Calculated properties

We ran rev-vdW-DF2 on P$_2$PtSe$_6$Sn (space group C2, No. 5) and found that its unit-cell edge length a is 6.646 Å, its b lattice parameter is 11.56 Å, its unit-cell edge length c is 7.040 Å, its density is 5.392 g/cm³, its mean NN distance is 2.306 Å and its interaxial angle β in the conventional cell is 104.6 °.

When Al$_2$BLaO$_6$ (space group R32, No. 155) is calculated with HSE06@PBE, the calculated electronic band gap is 4.7 eV.

We ran MACE-MPA-0 (machine-learned potential) on MgO$_6$SnZn$_4$ (space group P3m1, No. 156) and found that its lowest Γ-point phonon frequency excluding acoustic modes (imaginary reported as negative) is 20.67 1/cm.

When CuFeO$_4$Pt$_2$ (space group C2/m, No. 12) (under biaxial strain of +3% in the (010) plane, other dimensions fixed) is calculated with DFT (PBE) (remark: doubtful), the strain energy per atom is 27.11 meV/atom.

In experiments on ZnTe (F-43m), the volume is 28.22 Å³/atom (diffraction). We ran AM05 on zincblende zinc telluride and found that its mean atomic volume is 28 Å³/atom.

We ran mBJ on ScGaO3 (space group P63/mmc) and found that its calculated lowest direct band-gap energy E$_{dir}$ is 4.919 eV.

When AlAs$_3$GaIn (space group P3m1, No. 156) is calculated with DFT (PBE) (remark: doubtful), the C$_{44}$ is 29.42 GPa, the Poisson's ratio (Hill) is 0.275, the empirical-model Hv is 4.602 GPa, the polycrystalline longitudinal elastic wave velocity v$_l$ is 4.576 km s⁻¹, the transverse acoustic velocity v$_T$ in polycrystalline form is 2.549 km s⁻¹ and the θ$_D$ from elastic constants is 286.2 K.

We ran DFT-LDA on ordered Sn$_{1.5}$Ge$_{0.5}$C (space group P3m1, No. 156) (pressure: 2 GPa) and found that its density of states within about 0.2 eV of the Fermi energy is 0.248 states/eV per atom.

We ran PET-OMat-S (machine-learned potential) on CCrN$_3$W$_3$ (space group P3m1, No. 156) and found that its compression modulus is 341 GPa.

We ran r2SCAN meta-GGA on CN$_2$Ti$_3$ (space group Immm, No. 71) (under biaxial strain of +2.4% in the (010) plane, other dimensions fixed) and found that its mean NN distance is 2.131 Å, its shortest bond length from C to its first coordination sphere is 2.131 Å and its longest C–neighbour distance in the first coordination sphere is 2.160 Å.

We ran DFT (PBE) on Hf2Cd (space group I4/mmm) and found that its density of states within about 0.2 eV of the Fermi energy is 0.607 states/eV per atom and its mean Fermi speed is 3.623 10⁵ m/s.

When HfZr3O8 (space group P-4m2) (-2.4% uniaxial strain along [001], other dimensions held) is calculated with DFT (PBE), the calculated lowest direct band-gap energy E$_{dir}$ is 4.034 eV.

We ran PBE+D3(BJ) on WReS2Te2 (space group Pm) and found that its density is 9.143 g/cm³, its mean NN distance is 2.495 Å, its unit-cell edge length a is 5.786 Å, its b lattice parameter is 3.249 Å, its unit-cell edge length c is 13.35 Å and its interaxial angle β in the conventional cell is 93.84 °.

We ran HSE06 hybrid DFT on AsBa$_2$O$_6$Ta (space group Pmm2, No. 25) and found that its calculated electronic band gap is 0.0 eV.

When Hf$_2$Se$_4$Te$_2$Ti (space group P3m1, No. 156) is calculated with r²SCAN+D3(BJ), the mean atomic volume is 26 Å³/atom.

We ran DFT (PBE) on BCCr$_2$Pt (space group Cmcm, No. 63) and found that its unit-cell edge length a is 2.768 Å, its b lattice parameter is 11.32 Å and its unit-cell edge length c is 12.94 Å.

We ran PET-OMAD-S (machine-learned potential) on ordered Sn$_{0.2}$Ge$_{0.1}$Si$_{0.7}$ (space group R3m, No. 160) and found that its lowest Γ-point phonon frequency excluding acoustic modes (imaginary reported as negative) is 38.46 1/cm.

We ran DFT-LDA on Se$_4$TaW (space group P-6m2, No. 187) and found that its density of states within about 0.2 eV of the Fermi energy is 0.441 states/eV per atom.

When HfO$_6$Pb$_2$Sn (space group P4/mmm, No. 123) (pressure: 16 GPa) is calculated with rSCAN, the calculated lowest direct band-gap energy E$_{dir}$ is 3.040 eV.

When an isolated sheet of tungsten telluride (uniaxial Δa/a$_0$ = -1.5%, with a the shortest lattice vector) is calculated with DFT (PBEsol), the harmonic mean of the directional hole effective masses is 0.428 m_e, the strain energy per atom is 2.602 meV/atom and the in-plane uniaxial stress (+ tensile, − compressive) is -1.567 N/m.

When BN (P63mc) is measured, a = 2.54 Å (wurtzite, powder, X-ray diffraction) and the density is 3.48 g/cm³ (wurtzite, 300 K). We ran DFT (PBE) on wurtzite boron nitride and found that its unit-cell edge length a is 2.553 Å, its unit-cell edge length c is 4.222 Å, its density is 3.458 g/cm³, its mean NN distance is 1.566 Å, its shortest bond length from B to its first coordination sphere is 1.566 Å and its longest B–neighbour distance in the first coordination sphere is 1.582 Å.

When Co$_3$Fe (space group C2/m, No. 12) is calculated with DFT (PBEsol), the calculated electronic band gap is 0.0 eV.

When Cl$_2$CrO$_2$Ti (space group Pmm2, No. 25) is calculated with DFT-LDA, the total magnetic moment per atom is 0.7 μB/atom.

When TaNbAsSb (space group Imm2) (at 7.5 GPa) is calculated with DFT (PBEsol), the mean atomic volume is 18 Å³/atom.

We ran GFN1-xTB (tight binding) on W4S3Se5 (space group P3m1) (+1% biaxial strain in the (0001) plane) and found that its strain energy per atom is 2.404 meV/atom and its average in-plane stress (σ$_{xx}$ + σ$_{yy}$)/2 (tensile > 0) is 2.084 GPa.

Experimentally, unstrained SiC (β, F-43m) has a density of 3.2 g/cm³ (powder). We ran DFT (PBE) on 3C-silicon carbide (space group F-43m, No. 216) (biaxially strained by +3% in the (001) plane) and found that its density is 3.038 g/cm³, its mean NN distance is 1.925 Å, its shortest bond length from Si to its first coordination sphere is 1.925 Å, its longest Si–neighbour distance in the first coordination sphere is 1.925 Å and its (001) out-of-plane strain is -2.085 %.

We ran vdW-DF-cx on InNTi$_3$ (space group Pm-3m, No. 221) (uniaxial strain ∥ [110]: +2.25%) (remark: without LO-TO splitting) and found that its highest optical phonon frequency at Γ is 625 1/cm.

We ran DFT-LDA on tin tetrahydride (space group Cmcm, No. 63) and found that its mean atomic volume is 10 Å³/atom.

When Hf$_3$N$_2$ (space group R3m, No. 160) (biaxially strained by +1.5% in the (0001) plane) is calculated with MACE-MPA-0 (machine-learned potential), the strain energy per atom is 8.084 meV/atom and the average in-plane stress (σ$_{xx}$ + σ$_{yy}$)/2 (tensile > 0) is 6.077 GPa.

When IrWO5 (space group Amm2) is calculated with PET-OMat-S (machine-learned potential), the mean atomic volume is 14 Å³/atom.

We ran DFT (PBE) on Li2TaNbO6 (space group R3) and found that its unit-cell edge length a is 5.250 Å, its unit-cell edge length c is 14.45 Å, its density is 5.541 g/cm³, its mean NN distance is 1.960 Å, its shortest bond length from O to its first coordination sphere is 1.901 Å and its longest O–neighbour distance in the first coordination sphere is 2.337 Å.

When Sn5SbAs6 (space group Cm) is calculated with SCAN, the density of states within about 0.4 eV of the Fermi energy is 0.369 states/eV per atom.